Compound, Symmetry, System, measured, Functional, Result
Al7MgAg8O16, C2/m, -, -, r²SCAN, rigidity modulus 62 GPa; modulus of elasticity in tension 165 GPa
AlSbO3, R-3, -, -, vdW-DF3-opt2, formation energy -2.3 eV/atom
Ti3KN4, R-3m, -, -, r²SCAN, formation energy -1.5 eV/atom
NiSe2O7, P2_1, (001) facet, -, r2SCAN+U+rVV10, semilocal IP 9.06 eV; depth of the conduction band minimum below the vacuum level in semilocal DFT 5.78 eV
NaZn2AlTe4, I-4, -, -, r²SCAN, density ρ 4.60 g cm⁻³; formation energy ΔEcp relative to the most competing phases 66 meV per atom; cohesive energy Ec 2.72 eV/atom
Hg3Sb2O2F12, R-3m, -, -, HSE, calculated bandgap energy 2.5 eV
Li2FeO2, P42/nmc, -, -, r2SCAN+U, maximum local magnetic moment 3.31 μB; saturation magnetic polarisation Js 0.00 T; FM stabilisation energy against the most favourable competing order -38 meV per magnetic atom
Zn2AsCl, I-42d, -, -, r2SCAN+rVV10, volume 23 Å^3/atom
In7Sc6BaTe14, R-3, -, -, r2SCAN+rVV10, total magnetic moment per atom 0.0 μB/atom
Ta2PdTe4, P-3m1, "(0001) surface, slab: large", -, RPBE, adsorption energy of OOH calculated with the RPBE functional 4.71 eV
CuTe (copper monotelluride), P-3m1, -, "CuTe (Pmmn): formation enthalpy -23.19 kJ/mol (powder, 298 K, high-speed emf)", r2SCAN+D4, formation energy -0.1 eV/atom
La4V3O16P, P1, -, -, r²SCAN, density ρ 5.04 g cm⁻³; formation energy ΔEcp relative to the most competing phases 11 meV per atom; cohesive energy Ec 6.54 eV/atom